Simulation summary

| Compound | Space group | Case | Theory | Result | expt. |
|---|---|---|---|---|---|
| MnAsO4 (manganese(III) arsenate) | P2_1/c, no. 14 | - | hybrid DFT (HSE06) | calculated VBM–CBM gap 2.9 eV | - |
| ClH3Pu2 | P-3m1, no. 164 | - | DFT (r2SCAN) | reflectivity (450 nm) 22 %; reflectivity (550 nm) 31 %; reflectivity (633 nm) 33 %; reflectivity (650 nm) 32 % | - |
| F7GeYb | P2_1, no. 4 | - | DFT (r2SCAN) | formation energy -3.3 eV per atom | - |
| InMg3Ni4 | P4/mmm, no. 123 | - | DFT (r2SCAN) | average Bader volume of Mg 5.3 Å³; average Bader volume of Ni 19.6 Å³; average Bader volume of In 18.2 Å³ | - |
| SnAs2O7 | P21/c | 119Sn Mössbauer spectrum | DFT (r2SCAN) | tin isomer shift referenced to SnO2 or CaSnO3 -0.14 mm/s; Sn Mössbauer ΔE_Q -0.17 mm/s; V_zz(Sn) 2.05 ×10²¹ V/m²; EFG asymmetry parameter η at the Sn site 0.31 | - |
| CaS8Zr4 | C2/m, no. 12 | - | DFT (r2SCAN) | shear modulus 26.1 GPa; Young's modulus E 65.6 GPa; Poisson ratio 0.26; mass density 3.47 g/cm3; modulus of hydrostatic compression 40.7 GPa; elastic anisotropy index Aᵁ 1.7 | - |
| cubic BaFeO3 | Pm-3m | - | r2SCAN+U | magnetization 0.75 T; DOS spin polarization at E_F 63 % | saturation moment per atom 0.7 μB (cubic perovskite, powder, in a saturating field, magnetisation) |
| LaPtAlN | P4/nmm | - | DFT (r2SCAN) | ε″ (interband, 0.5 eV) 6.5; ε″ (interband, 0.75 eV) 14; ε″ (interband, 1 eV) 11; ε″ (interband, 1.25 eV) 9.1; ε″ (interband, 1.5 eV) 6.8; ε″ (interband, 2 eV) 4.3 | - |